When MgS2SeZn2 (I-4m2) is calculated with WC, the mean atomic volume is 21.8 Å³ per atom.

We ran EAM (force field) on Ag2CoPd3 (P4/mmm) and found that its mean atomic volume is 14.9 Å³ per atom.

Experiment gives AlGdO3 (Pnma) a volume of 10.38 Å³/atom (295 K, diffraction). When AlGdO3 (R-3c) is calculated with rigid-ion Morse (force field), the mean atomic volume is 10.7 Å³ per atom.

In experiments on ScTe (P63/mmc) at ambient pressure, the volume is 24.71 Å³/atom (293 K, diffraction). We ran HSE06 on ScTe (P6_3/mmc) (at 3 GPa) and found that its mean atomic volume is 24.0 Å³ per atom.

We ran PBEsol on ordered LiGa0.5Al0.5Se2 (I-42m) and found that its mean atomic volume is 22.6 Å³ per atom.

When ordered Cd0.5Hg0.5S0.25Se0.25Te0.5 (Amm2) is calculated with mBEEF, the mean atomic volume is 31.4 Å³ per atom.

When SrCo2Sn2 (I4/mmm) is calculated with LDA, the mean atomic volume is 19.9 Å³ per atom.

We ran HSE06+D3 on BaBrI (F-43m) and found that its mean atomic volume is 42.6 Å³ per atom.

We ran r²SCAN on ordered InP0.75Sb0.25 (R3m) and found that its mean atomic volume is 28.0 Å³ per atom.

We ran r²SCAN on GeSi8C (R3m) (+0.5% biaxial strain in the (10-10) plane) and found that its mean atomic volume is 18.6 Å³ per atom.

As measured, unstrained AsLaRh (I41md) has a volume of 21.84 Å³/atom (diffraction). When AsLaRh (I4_1md) (-0.75% biaxial strain in the (001) plane) is calculated with rVV10, the mean atomic volume is 22.8 Å³ per atom.

When Mg2YAs2 (P-3m1) is calculated with PBEsol, the mean atomic volume is 21.8 Å³ per atom.

We ran PET-OMat-S (machine-learned potential) on PtSi2Zr2 (Immm) and found that its mean atomic volume is 17.1 Å³ per atom.

We ran HSE06+D3(BJ) on Nb2ReS8Zr (P3m1) (+0.8% biaxial strain in the (0001) plane) and found that its mean atomic volume is 18.8 Å³ per atom.

When CrGa2 (P6/mmm) is calculated with LDA, the mean atomic volume is 14.1 Å³ per atom.

Measurements on GaP (F-43m) at ambient pressure find a volume of 20.24 Å³/atom (diffraction). We ran GFN1-xTB (tight binding) on GaP (I4/m) (at 1 GPa) and found that its mean atomic volume is 21.4 Å³ per atom.

When Mo2NiW (I4/mmm) is calculated with PBEsol, the mean atomic volume is 14.3 Å³ per atom.

We ran HSE06 on FePt5 (Cmmm) and found that its mean atomic volume is 14.9 Å³ per atom.

When ZrIn2Ga (I4/mmm) (at 1.5 GPa) is calculated with PET-MAD-S 1.6 (machine-learned potential), the mean atomic volume is 20.1 Å³ per atom.

When Ag4MgSc (F-43m) is calculated with PBEsol, the mean atomic volume is 18.7 Å³ per atom.

We ran HSE06 on CdPbSn2Te4 (P2/m) (-1.6% uniaxial strain along [001]) and found that its mean atomic volume is 31.5 Å³ per atom.

We ran PBEsol on ordered ZnS0.8Te0.2 (P3m1) (-2% uniaxial strain along [1-100]) and found that its mean atomic volume is 20.7 Å³ per atom.

We ran rVV10 on AuPd (C2/m) and found that its mean atomic volume is 17.2 Å³ per atom.

When GeN8Y6Zn (P-42m) is calculated with r²SCAN, the mean atomic volume is 16.5 Å³ per atom.

We ran r²SCAN on Rb2SnF2Cl4 (C2/m) and found that its mean atomic volume is 26.8 Å³ per atom.

We ran mBEEF on STa (P6_3/mmc) and found that its mean atomic volume is 14.9 Å³ per atom.

We ran SevenNet-l3i5 (machine-learned potential) on C2Nb4PS (P-6m2) and found that its mean atomic volume is 13.9 Å³ per atom.

When AgAuCuNbTe4 (P222) is calculated with PBEsol, the mean atomic volume is 28.5 Å³ per atom.

We ran LDA on Rb2MgCdAs2 (P-4m2) and found that its mean atomic volume is 26.9 Å³ per atom.

When Y2SiSe (P4/mmm) is calculated with PBEsol, the mean atomic volume is 23.5 Å³ per atom.

When ScTeY (P4/nmm) is calculated with LDA, the mean atomic volume is 23.5 Å³ per atom.

We ran GAM on Ba2Ca2Au4As3P (Cm) (at 3 GPa) and found that its mean atomic volume is 24.6 Å³ per atom.